DFT results

Ga5AlN6 [P31m] by PBE (remark: without LO-TO splitting) -> highest zone-center phonon 670 cm⁻¹
C2IrY [Amm2] by PET-OMat-S (machine-learned potential) (remark: without LO-TO splitting) -> highest zone-center phonon 1303 cm⁻¹
BiCaMg2P [P3m1] by PBEsol (remark: without LO-TO splitting) -> highest zone-center phonon 292 cm⁻¹
NaO [P42/mmc] by PBEsol (remark: without LO-TO splitting) -> highest zone-center phonon 412 cm⁻¹; vs experiment: NaO (P-62m): highest zone-centre phonon 794 cm⁻¹ (powder, Raman)
Al2HfN4W [P3m1] by PET-OMat-S (machine-learned potential) (remark: without LO-TO splitting) -> highest zone-center phonon 750 cm⁻¹
ω-Zr [P6/mmm] by PET-OMat-S (machine-learned potential) (remark: without LO-TO splitting) -> highest zone-center phonon 142 cm⁻¹
AgLi5AlSn [R3m] by PET-OMat-S (machine-learned potential) (remark: without LO-TO splitting) -> highest zone-center phonon 364 cm⁻¹
As3B4In4Sb5 [Pmm2] by PET-OMat-S (machine-learned potential) (remark: without LO-TO splitting) -> highest zone-center phonon 499 cm⁻¹